Simulation summary

- C16 Zr2Ni (space group I4/mcm), +2.25% uniaxial strain along [110]: PET-OMat-S (machine-learned potential) frequency of the lowest Γ-point optical mode (negative values denote imaginary frequencies) 102.3 1/cm
- Zn3MgO4 (space group Cmmm), ε_[100] = -1.2%, uniaxial: DFT-r2SCAN computed smallest direct gap 2.050 eV [observed: Mg0.25Zn0.75O (alloy, wurtzite, P63mc): band gap 3.8 eV (film, 300 K, optical absorption)]